First-principles data

* AlBiO2 (No. 12): DFT-PBEsol lattice constant a 5.324 Å, lattice constant b 3.074 Å, lattice constant c 6.891 Å, density 8.164 g/cm³, mean distance to the nearest neighbour 2.102 Å, mean distance from Bi to its 2 nearest neighbours 2.408 Å
* KNaCu2Se2 (No. 164): LAK (remark: doubtful: it includes the strain energy of another functional's geometry) formation energy -0.80 eV/atom
* CdSe (R3m), -3% uniaxial strain along [1-100], other dimensions held: DFT-HSE06 mean distance to the nearest neighbour 2.629 Å, shortest distance from Se to its first shell of neighbours 2.628 Å, longest distance from Se to its first shell of neighbours 2.641 Å
* MgMnCo2 (No. 123), (001) biaxial strain, ε∥ = -2.25%, ε⊥ = 0: DFT-PBEsol (remark: without LO-TO splitting) highest zone-center phonon 330 cm-1
* chalcopyrite silver indium diselenide (No. 122): DFT-r2SCAN density 5.627 g/cm³, mean distance to the nearest neighbour 2.621 Å, lattice constant a 6.151 Å, lattice constant c 11.87 Å, mean distance from Se to its 4 nearest neighbours 2.633 Å [measured: density 5.81 g/cm³ (chalcopyrite, X-ray), a = 6.102, c = 11.69 Å (chalcopyrite, 298 K)]
* YRhPdZn (F-43m): DFT-r2SCAN lattice constant a 6.475 Å, density 8.898 g/cm³, mean distance to the nearest neighbour 2.804 Å
* SrCu2 (P6/mmm): DFT-HSE06 density of states within about 0.2 eV of the Fermi level 0.356 states/eV per atom, mean Fermi velocity 7.247 10⁵ m/s, shear modulus (Hill average) 19.93 GPa, Young's modulus (Hill average) 51.53 GPa, elastic constant C11 75.24 GPa, elastic constant C12 36.10 GPa
* PdIn (Pm-3m), +1% biaxial strain in the (111) plane: DFT (LDA) volume 17.0 Å³/atom
* CsTl2InBr4 (No. 10): DFT-HSE06 theoretical band gap 2.90 eV
* CoPt4Ni (No. 123): DFT (LDA) density of states within about 0.2 eV of the Fermi level 1.398 states/eV per atom, spin polarisation near the Fermi level -31.08 %, largest spin moment on one atom 1.855 μB
* Sr3PBr3 (No. 221): SG4 static dielectric constant 11.2
* Ag2Pt3Zn (No. 123): DFT (LDA) volume 14.7 Å³/atom
* MgCdTeS (No. 6), +5.4% shear deformation between [001] and [010]: DFT-PBEsol (remark: without LO-TO splitting) highest zone-center phonon 336 cm-1
* Ti2W3C2N3 (No. 187): DFT-r2SCAN density of states within about 0.2 eV of the Fermi level 0.517 states/eV per atom
* zinc germanium diarsenide (No. 33): DFT-PBEsol volume 22.4 Å³/atom [measured: ZnGeAs2 (I-42d): volume 22.40 Å³/atom (diffraction)]
* CdHg3SSe3 (No. 6): DFT-r2SCAN highest zone-centre vibration of the computed cell 254.9 cm⁻¹, energy of mixing from Cd4SSe3 and Hg4SSe3 in the Pm structure 3.045 meV/atom